ordered Sn0.5Ge0.4Si0.1 (No. 44), +2.25% shear, axes [001] and [100]
functional: GGA-PBEsol
density of states within about 0.2 eV of the Fermi level: 0.097 states/eV per atom
energy relative to the unstrained cell: 1.576 meV/atom
shear stress: 0.793 GPa

Li-Cu compound LiCu3 (No. 25)
functional: HSE
density of states within about 0.2 eV of the Fermi level: 0.223 states/eV per atom

L12 TiPd3 (Pm-3m), +2% biaxial strain in the (001) plane
functional: rVV10
density of states within about 0.2 eV of the Fermi level: 0.737 states/eV per atom
mean Fermi velocity: 1.812 10⁵ m/s
energy relative to the unstrained cell: 7.805 meV/atom
mean in-plane stress, positive in tension: 4.221 GPa

WTaRuNi (Pmmm)
functional: GGA-PBEsol
density of states within about 0.2 eV of the Fermi level: 0.703 states/eV per atom
mean Fermi velocity: 4.985 10⁵ m/s
shear modulus (Hill average): 105.0 GPa
Young's modulus (Hill average): 279.7 GPa
Drude plasma energy (mean over directions): 6.493 eV
resistivity times mean free path, ρλ (mean over directions): 7.081 10⁻¹⁶ Ω m²

titanium indium nitride Ti6In2N (No. 225)
functional: DFT-LDA
density of states within about 0.2 eV of the Fermi level: 1.483 states/eV per atom

Ni-Sn compound NiSn (No. 194)
functional: WC
density of states within about 0.2 eV of the Fermi level: 0.522 states/eV per atom
mean Fermi velocity: 7.018 10⁵ m/s

HfTiSe2Te2 (No. 6)
functional: r2SCAN+D3(BJ)
density of states within about 0.2 eV of the Fermi level: 0.279 states/eV per atom

Nb-Ti-Mo compound NbTi4Mo (No. 156)
functional: HISS
density of states within about 0.2 eV of the Fermi level: 0.911 states/eV per atom

Hf-Pt-Ga compound HfPt2Ga (No. 194), in the TiPt2Ga lattice
functional: HSE
density of states within about 0.2 eV of the Fermi level: 0.308 states/eV per atom

Nb2Ni (Fmmm)
functional: DFT-LDA
density of states within about 0.2 eV of the Fermi level: 0.838 states/eV per atom
mean Fermi velocity: 4.461 10⁵ m/s

WGe2 (I4/mmm), -1% uniaxial strain along [110]
functional: GGA-PBEsol
density of states within about 0.2 eV of the Fermi level: 0.291 states/eV per atom
mean Fermi velocity: 4.667 10⁵ m/s
energy relative to the unstrained cell: 1.930 meV/atom
uniaxial stress, positive in tension: -4.121 GPa

Lu4SnC2Bi (No. 187), in the Lu4SnC2Sb lattice
functional: WC
density of states within about 0.2 eV of the Fermi level: 0.343 states/eV per atom

Sr-La-Ga compound SrLa2Ga3 (No. 123)
functional: PBEsol+SOC
density of states within about 0.2 eV of the Fermi level: 0.693 states/eV per atom

Sc-Pt compound ScPt (No. 63)
functional: AM05
density of states within about 0.2 eV of the Fermi level: 0.750 states/eV per atom
mean Fermi velocity: 3.930 10⁵ m/s

Ti-Pd-Zn compound TiPd5Zn (No. 123)
functional: r²SCAN
density of states within about 0.2 eV of the Fermi level: 0.623 states/eV per atom

niobium vanadium molybdenum boride NbV2MoB4 (No. 38)
functional: r²SCAN
density of states within about 0.2 eV of the Fermi level: 0.367 states/eV per atom

Na-Ga compound NaGa4 (No. 139)
functional: vdW-DF
density of states within about 0.2 eV of the Fermi level: 0.315 states/eV per atom

Ti-Ir compound Ti5Ir3 (No. 123)
functional: r²SCAN
density of states within about 0.2 eV of the Fermi level: 0.590 states/eV per atom

Mo-Rh-Ni compound Mo6RhNi (No. 200)
functional: MS1
density of states within about 0.2 eV of the Fermi level: 1.189 states/eV per atom

Ir, ε_[111] = -1.5%, uniaxial
functional: MGGAC
density of states within about 0.2 eV of the Fermi level: 0.882 states/eV per atom
mean Fermi velocity: 8.023 10⁵ m/s
Drude plasma energy (mean over directions): 10.64 eV
Drude plasma energy (in the basal plane): 10.62 eV
Drude plasma energy (along c): 10.68 eV
resistivity times mean free path, ρλ (mean over directions): 3.793 10⁻¹⁶ Ω m²
observed: Ir (Fm-3m): product of resistivity and mean free path 3.8 10⁻¹⁶ Ω m² (film, 295 K, by Fuchs' model, Fuchs-Sondheimer fit of resistivity against thickness)

calcium copper boride CaCu3B (No. 99), in the CaPd3B lattice
functional: r²SCAN
density of states within about 0.2 eV of the Fermi level: 0.372 states/eV per atom

HfPt2SSe5 (No. 156)
functional: rVV10
density of states within about 0.2 eV of the Fermi level: 0.077 states/eV per atom
shear modulus (Hill average): 27.34 GPa
Young's modulus (Hill average): 67.97 GPa
elastic constant C11: 139.0 GPa
elastic constant C12: 39.14 GPa
elastic constant C13: 22.81 GPa

Rh-Al compound RhAl5 (No. 189)
functional: optB88-vdW
density of states within about 0.2 eV of the Fermi level: 0.551 states/eV per atom

Pt-Ag-Cu compound PtAgCu2 (No. 99)
functional: optB86b-vdW
density of states within about 0.2 eV of the Fermi level: 0.345 states/eV per atom
mean Fermi velocity: 8.053 10⁵ m/s

Ru-Ni compound Ru2Ni (No. 164), (0001) in-plane biaxial strain of +2.4%, no out-of-plane cell relaxation
functional: TM
density of states within about 0.2 eV of the Fermi level: 1.486 states/eV per atom
mean Fermi velocity: 3.419 10⁵ m/s
energy relative to the unstrained cell: 29.27 meV/atom
mean in-plane stress, positive in tension: 15.23 GPa

zirconium telluride ZrTe2 (No. 166), (0001) in-plane biaxial strain of +1%, no out-of-plane cell relaxation
functional: DFT-LDA
density of states within about 0.2 eV of the Fermi level: 0.294 states/eV per atom
mean Fermi velocity: 4.276 10⁵ m/s
energy relative to the unstrained cell: 1.714 meV/atom
mean in-plane stress, positive in tension: 0.866 GPa

Hf-Pd-Ag-Zn compound HfPdAgZn (No. 216)
functional: GGA-PBEsol
density of states within about 0.2 eV of the Fermi level: 0.608 states/eV per atom
mean Fermi velocity: 4.728 10⁵ m/s
shear modulus (Hill average): 23.55 GPa
Young's modulus (Hill average): 67.12 GPa
elastic constant C11: 159.6 GPa
elastic constant C12: 143.3 GPa

Mg-Sc-Rh compound Mg2Sc2Rh3 (No. 166)
functional: rSCAN
density of states within about 0.2 eV of the Fermi level: 0.422 states/eV per atom

yttrium silver gold telluride Y2AgAuTe (No. 187), under 3 GPa
functional: r²SCAN
density of states within about 0.2 eV of the Fermi level: 0.919 states/eV per atom

FeSi-type PtAl
functional: HSE
density of states within about 0.2 eV of the Fermi level: 0.155 states/eV per atom

ruthenium boride RuB2 (No. 59), +1.5% shear, axes [001] and [100]
functional: HISS
density of states within about 0.2 eV of the Fermi level: 0.102 states/eV per atom
energy relative to the unstrained cell: 0.875 meV/atom
shear stress: 2.087 GPa

rock-salt TiC (No. 225), ε_[111] = +1%, uniaxial
functional: TM
density of states within about 0.2 eV of the Fermi level: 0.145 states/eV per atom
energy relative to the unstrained cell: 1.154 meV/atom
uniaxial stress, positive in tension: 4.088 GPa